Calculated properties

crystal & symmetry & case & theory & V/N [Å^3/atom] & lab value \\
\hline
In$_3$Ga$_5$P$_2$As$_6$ & R3m & - & r²SCAN+rVV10 & 23.9 & - \\
Mn3FeB4 & Pm & - & PET-OMat-S (machine-learned potential) & 8.3 & - \\
GaAl$_3$N$_4$ & P-43m & 20 GPa & DFT-PBEsol & 9.8 & - \\
Ca$_4$Co & Pm-3m & - & DFT (LDA) & 30.4 & - \\
TaNi$_5$ & P-62m & - & DFT-r2SCAN & 11.5 & - \\
Sr$_2$RuGa & R3m & (0001) biaxial strain, ε = -0.75% & MS-PBEl & 33.1 & - \\
TlGaAlP3 & P3m1 & - & SCAN+rVV10 & 22.2 & - \\
Re$_2$NiSn$_3$ & Cmmm & - & SevenNet-0 (machine-learned potential) & 20.0 & - \\
perovskite potassium metatantalate & - & - & DFT-PBEsol & 12.7 & volume = 12.69 Å³/atom (298 K, diffraction) \\
Cu$_2$ZnGeTe$_4$ & I-4 & uniaxially strained by -2% along [100] & SevenNet-l3i5 (machine-learned potential) & 27.9 & - \\
SnGeTe$_4$ & P-42c & - & DFT-PBEsol & 34.1 & - \\
Pd$_2$CoAu & P4/mmm & - & PET-OMat-S (machine-learned potential) & 14.9 & - \\
Ba$_2$AuCuAl$_6$ & R-3m & - & HISS & 23.4 & - \\
Tl2SBr5Cl & I4mm & - & DFT-PBEsol & 27.9 & - \\
CaYS$_2$ & P4/mmm & - & DFT-r2SCAN & 21.8 & - \\
Zr$_2$VCN & C2 & - & DFT (LDA) & 12.7 & - \\
MgRuPdIn & F-43m & - & DFT (LDA) & 15.2 & - \\
ScCuIn & F-43m & - & HSE12s & 20.8 & - \\
TiAu$_4$ & I4/m & (110) biaxial strain, ε = +2.4% & EAM (force field) & 17.6 & - \\
NaAlTe$_2$ & C2 & - & DFT (LDA) & 42.5 & - \\
RbTcF$_6$ & Fm-3m & - & WC & 25.1 & - \\
Zn$_3$CdAt$_8$ & P-3m1 & - & PET-MAD-S 1.6+D3(BJ) (machine-learned potential) & 34.4 & - \\
Bi2Sr4Rb3KAs2 & Imm2, #44 & - & optPBE-vdW & 43.7 & - \\
SnPbSe$_2$ & P6$_3$mc & - & BEEF-vdW & 36.5 & - \\